First-principles data

Stillinger-Weber (force field) predicts that Cd4HgS3Te2 (space group Cm, #8) has a volume per atom of 28 Å3/atom.
r²SCAN predicts that C2KO2Rb (space group Cmcm, #63) (+3% uniaxial strain along [010], other dimensions held) has an electron effective mass of 0.65 m_e.
HSEsol gives Cd5S2Se2Te (space group P1, #1) an electron effective mass of 0.30 m_e.
GGA-PBEsol gives Al2RuTi (space group F-43m, #216) (+2.25% biaxial strain in the (111) plane) a strain energy per atom of 15.57 meV atom⁻¹ and an average of the two in-plane principal stresses (tension taken as positive) of 7.531 GPa.
GGA-PBEsol predicts that silicon dioxide (space group P2_1, #4) (+3% shear strain between [100] and [010]) has a computed min. direct gap of 5.590 eV. In experiments on unstrained SiO2 (P42/mnm), the optical gap is 8.75 eV (single crystal, 290 K, optical absorption threshold).
LDA gives Pd3Ta (space group Pmmn, #59) a N(E) within ~0.2 eV of EF of 0.526 states/eV per atom.
GGA-PBEsol gives Al2Ga6Sc (space group P6/mmm, #191) a formation energy of -0.1 eV per atom.
r²SCAN gives MnPt3 (space group P4/mmm, #123) (+0.8% biaxial strain in the (001) plane) a magnetic moment per atom of 0.0 μB per atom. Experiment gives unstrained MnPt3 (Pm-3m) a saturation moment per atom of 1.01 μB.
GGA-PBEsol predicts that V3WSi2C6 (space group P3m1) (P3m1 order with 8% unlike pairs) (remark: doubtful: the average over energy may be far from the value at the Fermi level itself, and can even change the other way) has a N(E) within ~0.4 eV of EF of 0.547 states/eV per atom.
SCAN+rVV10 gives S7SnY4 (space group P-3m1, #164) a volume per atom of 25 Å3/atom.
SevenNet-l3i5 (machine-learned potential) predicts that 51R-SiC (space group R3m) has a volume per atom of 10 Å3/atom. When SiC (R3m) is measured, the volume is 10.34 Å³/atom (51-layer polytype, diffraction).
EAM (force field) gives Fe5NiPt4 (space group Pmmm, #47) (+1.2% biaxial strain in the (001) plane) a strain energy per atom of 3.018 meV atom⁻¹ and an average of the two in-plane principal stresses (tension taken as positive) of 3.217 GPa.
MACE-MPA-0 (machine-learned potential) predicts that BaO6PtTe (space group P312, #149) has a shear modulus (VRH average) of 38.63 GPa, a modulus of elasticity (Hill average) of 101.2 GPa, a C11 of 171.0 GPa, a C12 of 79.51 GPa, a C13 of 51.07 GPa and a C33 of 118.0 GPa.
r2SCAN0 gives GeZrO3 (space group R3m) a computed energy gap of 5.6 eV.
HSE06 predicts that KMoO6Os (space group P-31c, #163) has a computed energy gap of 1.3 eV.
r²SCAN predicts that C2FeN3Ti4 (space group R3m, #160) has a formation energy of -1.2 eV per atom.
MACE-MPA-0 (machine-learned potential) predicts that Au2CdGeS4 (space group Amm2, #38) (remark: doubtful: it relaxed to a cell whose proportions differ from the given one's by over 8%; without LO-TO splitting) has an ω_max(Γ) of 305 cm-1.
r²SCAN gives Be2HgSe3TeZn (space group Cm, #8) a volume per atom of 23 Å3/atom.
SCAN gives Ta2Cr (space group I4/mmm) a N(E) within ~0.2 eV of EF of 1.088 states/eV per atom and an average Fermi velocity of 3.852 10⁵ m/s.
rVV10 predicts that COTe (space group R3m, #160) (at 2 GPa) has a hole effective mass mh* harmonically averaged over directions of 1.121 m_e.
TASK predicts that CrRbSe2 (space group C2/c, #15) has a magnetic moment per atom of 0.0 μB per atom.
HSE06 predicts that Ag2Cl6KP (space group R3, #146) (+3% biaxial strain in the (0001) plane) (remark: doubtful) has a hole effective mass mh* harmonically averaged over directions of 2.050 m_e.
TM gives Sr2ZrTaO6 (space group I4/m) a computed energy gap of 0.0 eV.
GGA-PBEsol predicts that Co3Cu5Ru4 (space group P3m1, #156) has a min. optical phonon freq. at Γ (imag. as negative) of 32.28 cm-1.